{"compound": "Fe₇Co₄Ni₃", "space_group": "P4/mmm, No. 123", "system": "-1.5% uniaxial strain along [001]", "method": "DFT-PBEsol", "density of states within about 0.4 eV of the Fermi level [states/eV per atom]": 1.035, "spin polarisation near the Fermi level [%]": -66.10, "largest spin moment on one atom [μB]": 2.721, "uniaxial stress, positive in tension [GPa]": -1.149}
{"compound": "CsCl-type ScCu", "method": "DFT-PBE", "density [g/cm³]": 5.191, "mean distance to the nearest neighbour [Å]": 2.825, "lattice constant a [Å]": 3.262, "mean distance from the Cu site to its 8 nearest neighbours [Å]": 2.825, "experiment": "a = 3.256 Å (CsCl type, 298 K)"}
{"compound": "ordered Zn₀.₅Hg₀.₅S", "space_group": "P-4m2, No. 115", "system": "on the lattice of CdHgS2", "method": "GW (G₀W₀@PBE)", "calculated smallest direct gap [eV]": 0.774}
{"compound": "ZnSnO₂", "space_group": "Pm, No. 6", "method": "BLYP", "shear modulus (Hill average) [GPa]": 17.99, "Young's modulus (Hill average) [GPa]": 50.12}
{"compound": "ScAlO3", "space_group": "R3c", "method": "hybrid DFT (HSE06)", "calculated band gap [eV]": 6.62}
{"compound": "FeCoPtNi", "space_group": "Pmmm", "system": "-0.8% biaxial strain in the (010) plane", "method": "revTPSS", "magnetic moment [μB/atom]": 1.41, "experiment": "unstrained Fe0.25Co0.25Ni0.25Pt0.25 (alloy, Fm-3m): saturation moment per atom = 1.456 μB (50 K, isothermal magnetization curve)"}
{"compound": "MgZn₂O₃", "space_group": "C2/m, No. 12", "method": "DFT (LDA)", "volume [Å³/atom]": 9.4}
{"compound": "magnesium fluoride", "space_group": "Pa-3, No. 205", "system": "at 10 GPa", "method": "DFT-PBEsol", "volume [Å³/atom]": 9.3, "experiment": "MgF2 (P42/mnm) at ambient pressure: volume = 10.73 Å³/atom (diffraction)"}